GaIr₄Ta₂Sr₂ (space group C2/m), keeping the Sr₂Zr₂Ir₄Ga lattice by DFT (PBE) -> calculated band-gap energy 0.0 eV
GaBCO, 2D sheet, keeping the AlBCO lattice by r2SCAN meta-GGA -> calculated minimum vertical band gap 1.769 eV
Al₂ScB₅P₈ (space group Cm) by PET-OMAD-S (machine-learned potential) -> softest optical mode frequency at q = 0 (negative if unstable) 116.0 1/cm
NiSi2 (space group I4/mcm) by PET-OMat-S (machine-learned potential) -> formation enthalpy -0.2 eV/atom [experiment: NiSi2 (Fm-3m): formation enthalpy -86.5 kJ/mol (298 K)]
AlIn₃N₄ (space group Pm), uniaxial strain ∥ [100]: -2% by mBJ -> effective mass of electrons 0.18 m₀
rosiaite (PbSb₂O₆), biaxially strained by +1.5% in the (112̄0) plane, cell otherwise fixed by DFT (PBE) -> strain energy 3.862 meV atom⁻¹, half-trace of the in-plane stress tensor (compression negative) 2.861 GPa
TiO2 (space group Fd-3m), +1.5% biaxial strain in the (001) plane by GW (G0W0 from PBE) -> calculated minimum vertical band gap 5.591 eV [experiment: unstrained TiO2 (anatase, I41/amd): smallest direct gap 3.98 eV (experiment quoted from earlier work)]
NbBiSe₄ (space group P6̄m2), biaxially strained by -3.6% in the (0001) plane, cell otherwise fixed by DFT (PBE) -> calculated band-gap energy 0.0 eV
AlB₃P₄ (space group Pmm2) by r2SCAN+D3(BJ) -> volume per atom 18 A^3/atom
ZnCdSSe (space group P3m1), under biaxial strain of -0.75% in the (0001) plane by Stillinger-Weber (force field) -> strain energy 1.134 meV atom⁻¹, half-trace of the in-plane stress tensor (compression negative) -1.023 GPa
cubic TiSrO₃, pressurized to 12 GPa by rigid-ion Morse (force field) (remark: without LO-TO splitting) -> highest Γ-point phonon frequency 758 1/cm [experiment: TiSrO3 (cubic perovskite, Pm-3m) at ambient pressure: highest zone-centre phonon 546.1 cm⁻¹ (single crystal, 300 K, FTIR reflectivity)]
HgCdMg₂Te₄ (space group Cm), under biaxial strain of -1.5% in the (001) plane by mBJ -> calculated band-gap energy 1.8 eV
SnMgO₂ (space group P4mm) by rev-vdW-DF2 -> formation enthalpy -1.9 eV/atom
GeSi₅ (space group P3̄m1) by DFT (PBEsol) -> softest optical mode frequency at q = 0 (negative if unstable) 54.36 1/cm
NiTa₃Si₄ (space group Pm), under biaxial strain of -1.5% in the (001) plane by DFT (PBEsol) -> largest Ni–ligand distance in the first coordination shell 2.981 Å, out-of-plane strain normal to (001) 2.899 %
Ta₂TiZrSi₂ (space group Amm2) by PET-MAD-S 1.6 (machine-learned potential) -> formation enthalpy -0.3 eV/atom
epsilon-TaN (space group P6̄2m), uniaxial strain ∥ [0001]: +1.6% by DFT (PBEsol) -> volume per atom 11 A^3/atom [experiment: unstrained TaN (P-62m): volume 11.34 Å³/atom (diffraction)]
AgAu3S2 (space group C2/m) by HSE06@PBE -> calculated minimum vertical band gap 1.241 eV
Al₂AgPtRu₂ (space group P4mm), keeping the Ru₂PtCuAl₂ lattice by DFT (PBE) -> net magnetization 0.2 μB/atom
Ge₃Sn₃C₂ (space group R3m) by DFT (PBE) -> density 6.031 g/cm^3, mean distance to the closest neighbouring atom 2.276 Å, lattice parameter a 3.465 Å, length of lattice vector c 47.49 Å, average distance from the Sn site to its 4 nearest neighbors 3.001 Å
MoZrK₂Se₆ (space group P4/mmm), pressurized to 6 GPa by DFT (PBE) -> D(E) averaged from about 0.2 eV below to about 0.2 eV above EF 0.653 states/eV per atom
AlIn₆P₄As₃ (space group R3m) by WC -> calculated minimum vertical band gap 0.237 eV
zinc-blende AlN, under biaxial strain of +0.8% in the (110) plane by PET-OMAD-S (machine-learned potential) -> strain energy 1.724 meV atom⁻¹, half-trace of the in-plane stress tensor (compression negative) 3.321 GPa
AlScN₂ (space group P4/mmm) by DFT (PBEsol) -> effective mass of electrons 0.21 m₀